First-principles data

Fe6PtNi5 (P4/mmm, No. 123), +1.6% [110] uniaxial strain, lateral dimensions fixed
functional: PET-OMat-S (machine-learned potential)
strain energy: 1.973 meV/atom
uniaxial stress (tension positive): 3.461 GPa

CrNiCl3Br3 (R3)
functional: LDA
magnetization M: 0.2 Bohr magnetons per atom

tetragonal lanthanum vanadate, biaxially strained by +3% in the (100) plane, cell otherwise fixed
functional: r²SCAN
average distance from each atom to its closest neighbor: 1.854 Å
minimum distance from La to its nearest neighbors: 2.479 Å
largest La–ligand distance in the first coordination shell: 2.629 Å

anhydrite (CaSO4) (Cmcm)
functional: PBEsol
enthalpy of formation: -2.3 eV atom⁻¹
experimental value: formation enthalpy -342.76 kcal/mol, or -2.4773 eV/atom (anhydrite, insoluble)

AgCo5Sn2 (Pm, No. 6)
functional: LDA
density: 10.35 g/cm^3
average distance from each atom to its closest neighbor: 2.507 Å
lattice parameter a: 4.587 Å
cell length b: 4.220 Å
cell length c: 5.303 Å
β angle of the conventional unit cell: 90.89 degrees

WO3 (tungsten trioxide) (Pm-3m, No. 221), biaxially strained by +1% in the (001) plane, cell otherwise fixed
functional: HSE06@PBE
calculated min. direct gap: 3.177 eV
experimental value: unstrained WO3 (P21/c): smallest direct gap 3.5 eV (direct optical gap, photoelectrochemical)

GeSi11 (P-4m2, No. 115)
functional: LDA
calculated min. direct gap: 0.589 eV

NbW6MoPt4 (Pm, No. 6)
functional: SevenNet-l3i5 (machine-learned potential)
remark: without LO-TO splitting
top zone-centre optical mode: 187 cm⁻¹

In2GaP3 (I-4m2, No. 119), -3% equibiaxial strain in (001)
functional: PBEsol
calculated electronic band gap: 0.8 eV

Ag8O3S (P-42m, No. 111)
functional: PBEsol0
calculated min. direct gap: 2.123 eV

NaCd2 (Fd-3m, No. 227)
functional: vdW-DF-cx
enthalpy of formation: -0.1 eV atom⁻¹
experimental value: NaCd2 (γ): formation enthalpy -35 kJ/mol

Sn5Ge3 (P-43m), +1.2% biaxial strain in the (001) plane
functional: LAK
D(E) averaged from about 0.2 eV below to about 0.2 eV above EF: 0.012 states/eV per atom

CsSnI2Br perovskite (P4/mmm, No. 123), +2% [100] uniaxial strain, lateral dimensions fixed
functional: PET-OMat-S (machine-learned potential)
strain energy: 2.074 meV/atom
uniaxial stress (tension positive): 0.685 GPa

MgIn (P-6m2, No. 187)
functional: LDA
D(E) averaged from about 0.2 eV below to about 0.2 eV above EF: 0.415 states/eV per atom

CaPd2As2 (I4/mmm, No. 139), +3% equibiaxial strain in (001)
functional: PBE
D(E) averaged from about 0.2 eV below to about 0.2 eV above EF: 0.371 states/eV per atom
strain energy: 8.961 meV/atom
average in-plane normal stress (+ tensile, − compressive): 2.459 GPa

SnGeSb4Se8 (P2/m)
functional: revPBE
enthalpy of formation: -0.1 eV atom⁻¹

TiTaO4 (Cmmm)
functional: PBE
remark: doubtful: it includes the strain energy of another functional's geometry
enthalpy of formation: -2.8 eV atom⁻¹

TiAl3 (titanium trialuminide) (Pmm2, No. 25)
functional: PBEsol
density: 3.365 g/cm^3
average distance from each atom to its closest neighbor: 2.775 Å
lattice parameter a: 2.775 Å
cell length b: 4.670 Å
cell length c: 4.905 Å
shortest distance between aluminum and a neighbouring atom: 2.775 Å
experimental value: TiAl3 (I4/mmm): density 3.4 g/cm³

ordered TiS0.5SeTe0.5 (P-3m1, No. 164)
functional: PBEsol
D(E) averaged from about 0.4 eV below to about 0.4 eV above EF: 0.606 states/eV per atom

cubic lead zirconate (Pm-3m, No. 221)
functional: PBEsol
mean atomic volume: 14 Å³/atom
experimental value: PbZrO3 (Pbam): volume 14.25 Å³/atom (300 K, diffraction)

GaAl2N3 (Immm, No. 71)
functional: PBEsol
mean atomic volume: 9 Å³/atom

Bi2Sb2Se3Te3 (Pm), +3% shear strain between [100] and [010]
functional: LDA
strain energy: 2.633 meV/atom
shear stress σs: 0.959 GPa

In2AlP3 (I-4m2, No. 119)
functional: PBE+D3(BJ)
stiffness matrix element C13: 56.78 GPa
stiffness matrix element C33: 101.6 GPa
stiffness matrix element C44: 46.73 GPa

ZnTa2O6 (zinc tantalate) (C2/m, No. 12), at 15 GPa
functional: PBE0@PBE
calculated electronic band gap: 6.3 eV
experimental value: ZnTa2O6 (Pbcn) at ambient pressure: band gap 4.36 eV

MnFe3 (R-3m, No. 166), biaxially strained by +1% in the (11-20) plane, cell otherwise fixed
functional: PBEsol
remark: doubtful
strain energy: 3.673 meV/atom

rocksalt germanium monosulfide
functional: rev-vdW-DF2
enthalpy of formation: -0.4 eV atom⁻¹
experimental value: GeS (orthorhombic, Pnma): formation enthalpy -69 kJ/mol, or -0.358 eV/atom

Se (selenium) (R-3, No. 148)
functional: rev-vdW-DF2
Voigt–Reuss–Hill shear modulus: 11.76 GPa
E_VRH: 28.17 GPa
energy difference ΔE with respect to the P3221 phase: 41.62 meV/atom
Poisson's ratio (Voigt–Reuss–Hill average): 0.198
experimental value: Se (amorphous): shear modulus 3.76 GPa (ultrasonic sound velocity), Young's modulus 10 GPa, Poisson's ratio 0.33

anatase titanium dioxide (I4_1/amd, No. 141), -0.75% uniaxial strain parallel to [001]
functional: PBEsol
calculated min. direct gap: 2.363 eV
experimental value: unstrained TiO2 (anatase, I41/amd): smallest direct gap 3.98 eV (experiment quoted from earlier work)

Sr3Hg2 (P4/mbm)
functional: r²SCAN
remark: doubtful
D(E) averaged from about 0.2 eV below to about 0.2 eV above EF: 0.898 states/eV per atom

beta-cristobalite-type GeO2 (I-42d)
functional: MACE-MPA-0+D3(BJ) (machine-learned potential)
enthalpy of formation: -1.8 eV atom⁻¹
experimental value: GeO2 (phase not stated): formation enthalpy -580 kJ/mol (298 K)

Tl4O3, 2D slab, -1% in-plane biaxial strain
functional: PBEsol
strain energy: 1.511 meV/atom
average in-plane stress (tensile positive): -0.819 N/m

Ti3SiO8 (R-3, No. 148)
functional: SevenNet-0 (machine-learned potential)
mean atomic volume: 9 Å³/atom